DFT results

Formula  Space group  Case  Functional  Volume [Å³/atom]  lab value
magnesium cadmium mercury oxide MgCd3HgO5  #1  -  HSE06  16  -
PbSb2O6-type CaSb2O6  P-31m  -1.5% biaxial strain in the (0001) plane  PET-OMat-S+D3(BJ) (machine-learned potential)  13  unstrained CaSb2O6 (P-31m): volume = 13.27 Å³/atom (294 K, diffraction)
aluminum(II) oxide  #71  -  LDA  12  -
TaRu7  P-6m2  -  WC  14  -